Computed values

| Compound | Symmetry | Case | experiment | Method | Remark | Result |
|---|---|---|---|---|---|---|
| orthorhombic intermetallic Ba$_2$Ag$_2$Al | #71 | - | - | HSE06 | without LO-TO splitting | highest phonon wavenumber at q = 0 (without LO–TO splitting) 207 1/cm |
| rhombohedral As1 Sb1 Sn1 Zn1 | #160 | - | - | r²SCAN | - | unit cell dimension a 4.283 Å; lattice constant c 21.38 Å; ρ$_{calc}$ 5.585 g/cm^3; mean nearest-neighbour distance 2.601 Å |
| Co1 O3 Ta1 | #148 | - | - | PBEsol | - | calculated energy gap 0.24 eV |
| monoclinic As2 Se3 | #12 | -0.5% [010] uniaxial strain | - | MACE-MPA-0+D3(BJ) (machine-learned potential) | without LO-TO splitting | highest phonon wavenumber at q = 0 (without LO–TO splitting) 242 1/cm |
| cubic intermetallic HfPdCu$_4$ | #216 | - | - | PBEsol | - | K$_0$ 180 GPa |
| tetragonal intermetallic Ti$_3$WCo$_2$ | #123 | - | - | r²SCAN | - | density of electronic states g(E) within roughly 0.4 eV on either side of the Fermi level 0.882 states/eV per atom |
| trigonal chromium zirconium arsenide (CrZrAs$_2$) | #164 | - | - | optPBE-vdW | - | formation energy -0.63 eV atom⁻¹ |
| SrGeTeO6 | P312 | - | - | PBEsol | - | wavenumber of the lowest-lying optical phonon at the Brillouin zone centre (negative if imaginary) 123.9 1/cm; relative permittivity ε$_r$ (electronic contribution, averaged over directions) 3.510; n$_{avg}$ (long-wavelength limit, mean over directions) 1.873; Δn (n$_e$ − n$_o$) -0.182 |
| monoclinic potassium magnesium copper sulfide (KMgCuS$_2$) | #13 | at 3 gigapascals | - | r²SCAN | - | calculated energy gap 2.37 eV |
| monoclinic Ag1 Au1 Ba1 Ge1 Sn1 | #5 | - | - | HSE06 | - | volume per atom 24.8 A^3/atom |
| trigonal Hf2 S3 Te3 W1 | #156 | - | - | rVV10 | - | ρ$_{calc}$ 7.492 g/cm^3; mean nearest-neighbour distance 2.682 Å; unit cell dimension a 3.695 Å; lattice constant c 19.11 Å; average distance from the W site to its 3 nearest neighbors 2.477 Å |
| CrRh | P4/mmm | - | - | HSE12 | - | elastic Debye temperature θ$_D$ 593.7 K |
| rhombohedral nickel zirconium fluoride (NiZrF$_6$) | #148 | - | - | PBEsol+U+SOC | - | magnetic moment 0.25 μB/atom |
| orthorhombic Si2 Te1 | #63 | at 2 gigapascals | - | SCAN+rVV10 | - | volume per atom 24.6 A^3/atom |
| tetragonal intermetallic YZrZnCd | #139 | - | - | HSE06 | - | wavenumber of the lowest-lying optical phonon at the Brillouin zone centre (negative if imaginary) 67.47 1/cm |
| tetragonal Ga2 I4 Se1 | #139 | - | - | PBEsol | - | formation energy -0.29 eV atom⁻¹ |
| Cd3HgTe4 | R3m | +0.75% uniaxial strain along [1-100] | - | PBEsol+D3(BJ) | - | volume per atom 33.4 A^3/atom |
| MgHgZn2Te4 | P-4m2 | - | - | SevenNet-l3i5 (machine-learned potential) | - | formation energy -0.50 eV atom⁻¹ |
| tetragonal intermetallic Mg$_2$YFe$_2$ | #139 | - | - | PBEsol+DMFT | - | largest local d moment surviving at long times in the paramagnet 1.768 μ_B; largest instantaneous d-shell magnetic moment 2.271 μ_B; quasiparticle mass renormalization 4.355 |
| hexagonal calcium zinc oxide (CaZn$_2$O$_3$) | #186 | - | - | r²SCAN | - | ρ$_{calc}$ 4.467 g/cm^3; mean nearest-neighbour distance 1.999 Å; unit cell dimension a 3.401 Å; lattice constant c 16.24 Å; average distance from the Ca site to its 4 nearest neighbors 2.173 Å |
| orthorhombic Pb4 S4 Se1 Sr1 | #44 | - | - | r²SCAN+rVV10+SOC | - | volume per atom 26.9 A^3/atom |
| cubic intermetallic YScAl$_4$ | #216 | - | - | PBEsol | - | K$_0$ 88 GPa |
| marcasite-type FeSe$_2$ | - | at 2 gigapascals | FeSe2 (Pnnm) at ambient pressure: Debye temperature 366 K (calorimetric, near 0 K, from T^3 law) | r²SCAN | - | elastic Debye temperature θ$_D$ 493.6 K |
| hexagonal copper aluminum sulfide (CuAlS$_2$) | #194 | - | CuAlS2 (I-42d): static permittivity 7 | GAM | - | static dielectric constant κ 11.0 |